Task: estimate the DFT (PBEsol) result for ScInN2 (C2/m).
Answer: calculated electronic band gap 1.23 eV

Task: estimate the r²SCAN+rVV10 result for AgPbSn (Fmmm).
Answer: calculated electronic band gap 0.00 eV

Task: estimate the DFT (PBE) result for GaN.
Answer: calculated electronic band gap 1.71 eV
As measured, it has a band gap of 3.4 eV (hexagonal).

Task: estimate the HSE03 result for rocksalt NaBr.
Answer: calculated electronic band gap 5.18 eV
In the lab, it shows a band gap of 7.5 eV (rock-salt, approximate).

Q: What does DFT (PBEsol) give for Ga2Al2B3As7 (I-4m2)?
A: The calculated electronic band gap is 0.56 eV.

Task: estimate the r²SCAN+rVV10 result for Ga2TeSe (P-6m2).
Answer: calculated electronic band gap 0.52 eV
Measurements on GaTe0.5Se0.5 (alloy, monoclinic, C2/m) find a band gap of 1.8 eV (nanostructure, photoluminescence).

Q: What does HSE06 hybrid DFT give for V2STe2 (P-6m2) ((0001)-layered antiferromagnetic order)?
A: The calculated electronic band gap is 0.00 eV.

Q: What does DFT (PBE) give for Na2In2S3 (C2/m) (+1.6% biaxial strain in the (010) plane, other dimensions held)?
A: The calculated electronic band gap is 1.33 eV.